Simulation summary

Calculations on P substituting for S (site 4 of 4) in W2VReS8 in Pmm2 (1 in 16) with r2SCAN+D3(BJ) yield a theoretical maximum gap around the Fermi energy of 0.400 eV and a theoretical highest occupied to lowest unoccupied eigenvalue gap of 0.000 eV.
Calculations on N replacing Se in NaCl-type scandium monoselenide (on 1 of 16 sublattice sites) with PET-OMat-S (machine-learned potential) yield a substitution energy E_sub of -0.45 eV.
Calculations on La5Ag2Sb in I4/mcm with MS1 yield an electronic DOS in a window of about ±0.4 eV centered on the Fermi energy of 1.194 states/eV per atom.
Calculations on the (110) surface plane of tetragonal YScRuAg in No. 99 (d_slab = 11.7 Å) with PET-OMat-S (machine-learned potential) yield a surface energy σ of 1.16 J/m².
With PBEsol, we obtain for the neutral Te vacancy (site 1 of 5) in triclinic CdHg5SeTe5 in No. 1 (pure-element reservoirs, 24-atom supercell) a defect formation energy of 1.50 eV.
With PBEsol, we obtain for the (100) surface plane of tetragonal Cs2ZnSnTe4 in No. 121 (d_slab = 18.0 Å) a surface energy σ of 0.18 J/m².
Calculations on cubic lithium hexahydridoplatinate(IV) in No. 225 with LDA yield a theoretical maximum gap around the Fermi energy of 2.633 eV and a theoretical highest occupied to lowest unoccupied eigenvalue gap of 2.633 eV.
Calculations on MgMnP in P4/nmm with HSE06 yield an electronic DOS in a window of about ±0.2 eV centered on the Fermi energy of 0.194 states/eV per atom, a DOS spin polarization near EF of -38.92 % and a highest spin moment of any atom of 3.721 Bohr magnetons.
Calculations on the (110) surface of SrMg3La2 in P4/mmm (5.6 Å film) with HSE06 (remark: doubtful: it includes the strain energy of another functional's geometry) yield a surface energy σ of 0.70 J/m².
Calculations on P replacing N (site 1 of 3) in monoclinic ScHf4N5 in No. 12 (on 1 of 15 sublattice sites) with r2SCAN (remark: doubtful) yield a substitution energy E_sub of 3.22 eV.
Calculations on the (110) surface plane of tetragonal Cs4TlCl5 in No. 79 (d_slab = 7.6 Å) with HSE06 yield a surface energy σ of 0.15 J/m².
With HISS, we obtain for the (010) surface plane of orthorhombic gallium tantalate in No. 60 (d_slab = 5.8 Å) a VBM depth below vacuum of 9.37 eV.
With r2SCAN, we obtain for Pd replacing Au in monoclinic Ba4SrAu in No. 11 (on 1 of 4 sublattice sites) a theoretical highest occupied to lowest unoccupied eigenvalue gap of 0.000 eV.
With LDA, we obtain for the neutral Al vacancy (site 1 of 2) in orthorhombic ordered CoGa0.25Al0.75 in No. 47 (pure-element reservoirs, 32-atom supercell) (remark: doubtful: it includes the strain energy of another functional's geometry) a defect formation energy of 3.53 eV.
Calculations on a film, in (10-11) orientation, of LaZn2As2 (slab thickness of about 10 Å, surface indexed in the ordered cell) with WC yield a work function φ of 3.27 eV.
Calculations on a neutral Zr-on-Te antisite defect in a sheet of ZrTeS4 (pure-element reservoirs, 36-atom supercell) with PBEsol yield a defect formation energy of -4.83 eV.
With SG4, we obtain for Cd replacing Ag (next to 3 La and 6 Mg) in trigonal MgLaAg in No. 157 (on 1 of 9 sublattice sites) an electronic DOS in a window of about ±0.4 eV centered on the Fermi energy of 0.945 states/eV per atom.
Calculations on BaFeN3 in C2/m with PBEsol yield a longitudinal wave velocity of the polycrystalline aggregate of 3.929 km/s, a vt (polycrystal) of 1.691 km/s and an elastic Debye temperature θD of 216.4 K.
Calculations on the neutral F vacancy (4-fold site) in trigonal CsLaPbF6 in No. 143 (27-atom host supercell) with HSE06 yield a mean radial displacement of the defect's first coordination shell (positive outward) of 0.066 Å and a displacement d_max of the most displaced host atom of 0.391 Å.
With PBEsol, we obtain for Cd replacing Si in Heusler MnFe2Si (on 1 of 8 sublattice sites) a cell parameter a of 5.558 Å, an average distance from the dopant site to its 8 nearest neighbors of 2.546 Å and a relative change in volume per atom of 2.120 %.
Calculations on Ga replacing Au (next to 8 Au and 6 Mg) in monoclinic Mg2Au4Sn in No. 12 (on 1 of 24 sublattice sites) with r2SCAN (remark: doubtful: it includes the strain energy of another functional's geometry) yield a substitution energy E_sub of -0.28 eV.
With r2SCAN, we obtain for zircon-type lutetium orthovanadate a mean atomic volume of 12.7 Å3/atom. As measured, it has a volume of 12.80 Å³/atom (298 K, diffraction).
Calculations on the (100) surface plane of tetragonal MgCu2SiSe4 in No. 121 (d_slab = 8.5 Å) with r2SCAN yield a nearest-neighbor distance averaged over all atoms of 2.311 Å, a slab thickness d between the centres of the outermost atoms of 8.651 Å and a min. internuclear distance of 2.229 Å.
With LDA, we obtain for a neutral N interstitial in Sc2Cu2Bi in P4/mbm (30-atom cell, from the pure elements) (remark: doubtful: it includes the strain energy of another functional's geometry) a defect formation energy of -2.63 eV.
Calculations on Fe replacing Zr (8-fold site) in Mn5Si3-type Zr5Si3 (on 1 of 20 sublattice sites) with PBEsol+DMFT yield a largest local d moment surviving at long times in the paramagnet of 1.823 Bohr magnetons and a largest instantaneous d-electron local moment of 2.335 Bohr magnetons.
With HSE06, we obtain for I substituting for Te in Pt2Te in P63/mmc (1 in 8) a substitution energy E_sub of 1.46 eV.
Calculations on Li replacing Mg (next to 1 Au, 8 Mg and 3 Pt) in orthorhombic Mg7Pt2Au2 in No. 44 (Li doping level: 2.86%) with HSE12 yield an electronic DOS in a window of about ±0.4 eV centered on the Fermi energy of 0.276 states/eV per atom.
Calculations on monoclinic LaY3LuP5 in No. 8 with r2SCAN yield an E_form of -1.83 eV atom⁻¹.
With r2SCAN, we obtain for a neutral Au-on-Ni antisite defect (5-fold site) in tetragonal Ca2AuNi3Ge4 in No. 115 (30-atom host supercell) a mean radial displacement of the defect's first coordination shell (positive outward) of 0.175 Å and a displacement d_max of the most displaced host atom of 0.343 Å.
With HSE06, we obtain for the (11-20) surface plane of trigonal La2Pt3PdSn2 in No. 156 (d_slab = 6.9 Å) an electronic DOS in a window of about ±0.2 eV centered on the Fermi energy of 0.436 states/eV per atom.
Calculations on a film, in (110) orientation, of MgCu2In (thickness ≈ 11 Å) with BEEF-vdW yield a work function φ of 4.31 eV.
Calculations on a 2D sheet of monoclinic TaWMoSe6 in No. 8 (thickness of 2 layers) with rVV10 yield a work function φ of 5.46 eV.